DFT results

compound  space group  expt.  functional  volume [Å³ per atom]
monoclinic GeSiN$_{2}$O  Cm  -  PBEsol  13.0
monoclinic TiPtSTe$_{3}$  Pm  -  PBE+D3(BJ)  23.3
rocksalt magnesium monoxide  -  volume = 9.34 Å³/atom (diffraction)  PBEsol  9.3
orthorhombic In$_{2}$SiGeO$_{7}$  Imma  -  r2SCAN  10.0
Zr3CN  R-3  -  PET-OMat-S (machine-learned potential)  15.0
marcasite-type ruthenium diarsenide  -  volume = 16.61 Å³/atom (diffraction)  PBE  17.2
wurtzite CdS  P63mc  volume = 25.12 Å³/atom (diffraction)  SevenNet-0 (machine-learned potential)  26.3
high-temperature barium metagermanate  -  -  rigid-ion Morse (force field)  17.6
SnGeBi2Sb2Te8  P2  -  PBE  35.0
A15 Nb$_{3}$Pb  -  volume = 18.30 Å³/atom (diffraction)  PBEsol  18.6
orthorhombic HfTiSi$_{4}$  Amm2  -  PET-MAD-S 1.6 (machine-learned potential)  15.1
FeCo3  P2/m  -  SevenNet-0 (machine-learned potential)  10.6
monoclinic InGa$_{2}$Al$_{3}$P$_{6}$  Cm  -  PBE  22.0
cubic cadmium(II) selenide  F-43m  CdSe (P63mc): volume = 28.05 Å³/atom (diffraction)  LDA  27.3
rhombohedral MgCdZn$_{3}$S$_{5}$  R3m  -  LDA  20.2
rhombohedral Al$_{2}$S$_{3}$ (dialuminum trisulfide)  R-3c  -  PBEsol  17.1
orthorhombic SrCaSi  Pnma  volume = 30.63 Å³/atom (diffraction)  MACE-MPA-0 (machine-learned potential)  30.0
monoclinic BiSbSe$_{2}$Te  P2/m  -  LDA  28.3
B1 aluminium nitride  -  AlN (P63mc): volume = 10.43 Å³/atom (diffraction)  PET-MAD-S 1.6 (machine-learned potential)  8.2
HfSiO4  P21/m  HfSiO4 (I41/amd): volume = 10.73 Å³/atom (diffraction)  MACE-MPA-0 (machine-learned potential)  10.9
rhombohedral HfTaSi$_{2}$  R-3m  -  PBEsol  17.5
orthorhombic CdInGaO$_{4}$  Imma  -  PBE  13.2
rhombohedral NaLiCl$_{2}$  R-3m  -  r2SCAN  19.3
monoclinic ZrSSe  Cm  -  rVV10  24.6